Simulation summary

- rock-salt InSb (space group Fm-3m), +1.5% biaxial strain parallel to (001): DFT-PBEsol volume 28 Å³/atom; vs experimental value: unstrained InSb (F-43m): volume = 33.85 Å³/atom (diffraction)
- As3PS12Zr2 (space group Pm): r2SCAN+rVV10 (remark: doubtful) hole mass (harmonic mean over directions) 0.854 m_e
- BInSb2 (space group P3m1), at 6 gigapascals: DFT-PBEsol density of states within about 0.2 eV of the Fermi level 0.447 states/eV per atom, mean Fermi velocity 7.760 10⁵ m/s
- Al3PbPd4 (space group R3): PET-MAD-S 1.6 (machine-learned potential) elastic constant C44 41.18 GPa, Poisson's ratio (Hill average) 0.337, longitudinal speed of sound in a polycrystal 4.511 km/s, transverse speed of sound in a polycrystal 2.238 km/s, elastic Debye temperature 297.0 K
- ordered VS0.5Se1.5 (space group P3m1): DFT-PBE net moment 0.3 μB/atom
- NbZrS2Te2, sheet, +1.2% biaxial strain in its plane: r2SCAN+rVV10 work function 4.9 eV
- ordered Sn0.5Ge0.25Si0.25 (space group P3m1), +0.75% biaxial strain parallel to (0001): LAK theoretical band gap 0.0 eV
- MgO3Si perovskite, +1.5% [100] uniaxial strain, lateral dimensions fixed: HSE06@PBE theoretical smallest direct gap 7.643 eV; vs experimental value: unstrained MgO3Si (enstatite, Pbca): band gap = 8.8 eV (300 K, normal-incidence specular reflectance)
- YSc4InN6 (space group C2/m), +2.4% biaxial strain in the (001) plane: hybrid DFT (HSE06) theoretical band gap 1.7 eV
- SnGe2N4 (space group Imma), +2% biaxial strain in the (001) plane, other dimensions held: DFT-PBE hole mass (harmonic mean over directions) 0.721 m_e
- Ge4Si3 (space group R3m), -3.6% (0001) biaxial strain, out-of-plane dimension fixed: DFT-PBEsol mean distance to the nearest neighbour 2.341 Å, shortest distance from Ge to its first shell of neighbours 2.337 Å, longest distance from Ge to its first shell of neighbours 2.413 Å
- NaO (space group P6_3/mmc): DFT (r2SCAN) energy relative to the P-62m structure 745.4 meV/atom
- Ni3Pd2Pt3Si4 (space group Pm), uniaxial [001] strain of +1%: DFT-PBE volume 14 Å³/atom
- FeSb (space group Cmcm), +1% biaxial strain parallel to (001): DFT-PBEsol theoretical band gap 0.0 eV
- ordered Ge0.125Si0.875 (space group C2/m): DFT-PBEsol volume 20 Å³/atom
- HfZrSe6, sheet: LDA+SOC (remark: doubtful) electron affinity 5.3 eV
- CoFeNiPt (space group Pmmm), sheared by +3.6% between the [001] and [010] axes: PET-OMat-S (machine-learned potential) energy relative to the unstrained cell 6.437 meV/atom, shear stress 4.641 GPa
- Be3VO4 (space group Pm-3m): DFT-PBEsol bulk modulus 227 GPa
- ordered Cd0.75Zn0.25S (space group P3m1): MACE-MPA-0 (machine-learned potential) energy of formation -0.7 eV/atom
- Al3C5Zr3 (space group P6_3/mmc): DFT-PBEsol volume 12 Å³/atom
- AgLa4O8V (space group Cmmm): DFT (r2SCAN) net moment 0.0 μB/atom
- orthorhombic Se2Si, +3% (100) biaxial strain, out-of-plane dimension fixed: GLLB-SC theoretical band gap 3.4 eV; vs experimental value: unstrained Se2Si (phase not stated): band gap = 2.4 eV
- ordered MoTe0.75S1.25 (space group Cm), -1% biaxial strain parallel to (100): GLLB-SC theoretical band gap 0.7 eV
- 2H-AgGaO2: GW (G₀W₀@PBE) theoretical smallest direct gap 2.805 eV; vs experimental value: AgGaO2 (β, cristobalite structure, Pna21): band gap = 2.18 eV
- Al2NP (space group P3m1), uniaxial [1-100] strain of -2.4%: PW91 (remark: doubtful: the k-mesh, or the interpolation on it, may be too coarse) lowest optical phonon at the zone centre (negative if imaginary) 147.3 cm⁻¹
- Ca4NbScSe8 (space group C2/m): DFT-PBE energy of formation -1.4 eV/atom
- AlAs3Ga2 (space group I-4m2): WC shear modulus (Hill average) 41.23 GPa, Young's modulus (Hill average) 103.5 GPa, elastic constant C11 133.3 GPa, elastic constant C12 26.77 GPa, elastic constant C13 51.43 GPa
- O9Ta2Zn4 (space group P-3c1), -1.5% biaxial strain parallel to (0001): PET-MAD-S 1.6 (machine-learned potential) volume 11 Å³/atom
- O6Sr2TiZr (space group I4/m), uniaxial [110] strain of -1.5%: DFT-PBEsol (remark: doubtful) mean electron mass 0.79 m_e
- HfSSe (space group R3m): PBE+D3(BJ) energy of formation -1.3 eV/atom
- AlIn4N3Sb2 (space group Cm): PET-OMat-S (machine-learned potential) (remark: doubtful: it relaxed to a cell whose proportions differ from the given one's by over 8%; without LO-TO splitting) top optical phonon 661 cm-1
- GaTe, two-dimensional crystal: r2SCAN+D3(BJ) ionization energy 5.5 eV